compound & space group & system & method & remark & computed smallest direct gap [eV] & observed \\
\hline
SnCdO3 & #12 & - & HSE06@PBE & - & 2.107 & SnCdO3 (Pnma): band gap = 3.0 eV (powder) \\
Sb2SSeI2 & - & sheet, +3% biaxial strain in its plane & r2SCAN+D3(BJ) & - & 1.876 & - \\
ZrSe2 & #137 & - & GW (G0W0@PBE) & - & 0.962 & ZrSe2 (P-3m1): smallest direct gap = 1.61 eV \\
LiH & #225 & -1% uniaxial deformation along [111] & DFT-PBE & - & 2.978 & - \\
Ga4In4SSe7 & #6 & -1.2% uniaxial deformation along [010] & HSE06@PBE & - & 1.309 & - \\
Al3Ga2InN6 & #156 & -3% uniaxial deformation along [0001] & DFT-PBEsol & - & 1.451 & - \\
AlAgO2 & #194 & ε_biax = +1.5% in the (0001) plane & PBE0@PBE & - & 4.978 & - \\
Na2Si2Se5 & #63 & (100) plane strained biaxially by -2.25%, remaining dimensions unchanged & HSE06@PBE & - & 3.451 & - \\
ordered Ba0.75Sr0.25Si2 & #155 & - & DFT (r2SCAN) & doubtful: the gap is so narrow that the bands may be crossed or inverted & 0.136 & - \\
Mg2Cd3O5 & R3m & - & DFT-PBEsol & doubtful: the gap is so narrow that the bands may be crossed or inverted & 0.074 & - \\
ordered Ga0.75Al0.25N & #6 & (001) plane strained biaxially by -2.25%, remaining dimensions unchanged & GW (G0W0@PBE) & - & 4.065 & Ga0.75Al0.25N (alloy, P63mc): band gap = 3.95 eV (film, 106 nm, 300 K, spectroscopic ellipsometry) \\
ZnCdSSe & #25 & - & MS2 & - & 1.210 & Cd0.5Zn0.5S0.5Se0.5 (wurtzite, P63mc): band gap = 2.45 eV (film, 300 K, optical transmission) \\
tetragonal SnK2Cl6 & - & +3% uniaxial deformation along [001] & DFT-PBE & - & 2.780 & - \\
anatase-type ZrO2 & I41/amd & - & GW (G0W0@PBE) & - & 5.946 & ZrO2 (monoclinic, P21/c): smallest direct gap = 5.3 eV (electron energy loss spectroscopy) \\
PtSnS3Se & #156 & - & HSE06@PBE & - & 1.903 & - \\
Nb2TaNa3O9 & #164 & ε_biax = +3% in the (0001) plane & GLLB-SC & - & 3.941 & - \\